First-principles data

CoNiB2 in Amm2, (010) surface, 7.3 Å film by PBE -> electron work function 4.97 eV
RuCo in P-3m1, (10-10) surface, 6.9 Å thick film by PBE -> electron work function 4.73 eV
C in R-3m, sheet, 2 layers by optB88-vdW (remark: doubtful) -> electron work function 4.38 eV; vs experiment: C (graphene, P63/mmc): work function 4.34 eV (monolayer, film)
NaFeAs (sodium iron arsenide) in P4/nmm, (100) surface, 9.8 Å thick film by r2SCAN (remark: doubtful) -> electron work function 3.31 eV; vs experiment: NaFeAs (P4/nmm): work function 2.45 eV (on the (001) face, by laser photoemission, on a cleaved crystal)
Ti2C (dititanium carbide) in R-3m, (11-20) surface, 4.6 Å thick film by LDA -> electron work function 3.52 eV
MnPS3 (manganese phosphorus trisulfide), sheet by PBEsol (remark: not the ground state) -> electron work function 5.04 eV
2H-VTe2 in P63/mmc, sheet, 4 layers by LDA -> electron work function 5.29 eV; vs experiment: VTe2 (P-3m1): work function 4.7 eV (film, 1 layer, (001) face, 300 K, synchrotron photoemission)
C54-titanium disilicide, (010) surface, 8.3 Å thick film by AM05 -> electron work function 4.31 eV; vs experiment: TiSi2 (Fddd): work function 3.95 eV
ZrTiSe2Te2, I-on-Se substitution (next to 2 Ti and 1 Zr) in a sheet, 8.33% I doping by LDA -> electron work function 5.21 eV
HfSeTe in P3m1, sheet, 1L nanosheet by PBE+D3(BJ) -> electron work function 4.75 eV
TiCoSi in Pnma, (001) surface, 6.9 Å thick film by r2SCAN -> electron work function 3.82 eV
Ag2In5, (001) film, ≈7-Å-thick layer, film plane {210} in the underlying cubic frame, outermost In exchanged for Au by RPBE -> electron work function 3.95 eV
In2GaTe4 in P3m1, sheet, 2 layers by r2SCAN (remark: doubtful) -> electron work function 4.00 eV
Ta2TiC3 in I4/mmm, (001) surface, 13.2 Å film by PBEsol -> electron work function 3.66 eV
orthorhombic platinum silicide in Pnma, (100) surface, 5.6 Å thick film by revPBE -> electron work function 5.08 eV; vs experiment: PtSi (Pnma): work function 5.4 eV (300 K)
Au2InSn in Pmn2_1, (100) surface, 8.1 Å thick film by PBE -> electron work function 4.11 eV
WMo2Si6 in C222, (001) surface, 19.6 Å thick film by PBE -> electron work function 4.18 eV
Sb2Se2Te, neutral antisite Te on the Sb sublattice (next to 3 Se and 3 Te) in a sheet, 35-atom supercell by LDA (remark: doubtful) -> electron work function 4.19 eV
D019 Mg0.25Cd0.75 in P6_3/mmc, (0001) surface, 7.5 Å thick film by LDA -> electron work function 4.25 eV
ZnTi4As4Se in I4/mmm, (001) surface, 5.1 Å thick film by rev-vdW-DF2 -> electron work function 4.27 eV
orthorhombic platinum monogermanide, (100) surface, 5.8 Å thick film by PBE -> electron work function 4.87 eV
Hf4CN3 in C2/m, (010) surface, 8.0 Å thick film by PBEsol -> electron work function 3.36 eV
rock salt niobium carbide, (001) surface, 9.0 Å thick film by PBE -> electron work function 3.57 eV; vs experiment: NbC (Fm-3m): work function 4.1 eV
NaPb in P4/mmm, (110) surface, 11.9 Å film by PBE+SOC -> electron work function 2.57 eV